DFT results

formula	space group	case	experimental value	method	remark	result
orthorhombic zinc silicon nitride	Pna2₁, orthorhombic	(320) slab	-	r2SCAN+rVV10	may be polar	specific surface energy 2.61 J m-2
cesium tungstate (Cs₂WO₄)	Pnma, orthorhombic	-	-	r2SCAN+rVV10	-	density 5.40 g cm⁻³; E_hull (compound itself excluded from the hull) -115 meV per atom; E_coh 5.45 eV per atom
CuTaO3	R-3c	-	band gap 2.23 eV (powder, diffuse reflectance)	r2SCANh	-	calculated direct band gap 1.76 eV; calculated band gap including spin-orbit coupling 1.67 eV; density 8.87 g cm⁻³; E_hull (compound itself excluded from the hull) 77 meV per atom
Sc₃AgS	Pnma, orthorhombic	-	-	r2SCAN	-	density 4.44 g cm⁻³; E_hull (compound itself excluded from the hull) 27 meV per atom; E_coh 4.52 eV per atom; N(EF) 0.58 per eV per atom